TbAg3(CN)6·3H2O (P63/mcm): calculated and measured properties

Volume
- calculated, r2SCAN+rVV10: 13.01 Å³/atom
- measured: 14.15 Å³/atom (290 K, diffraction)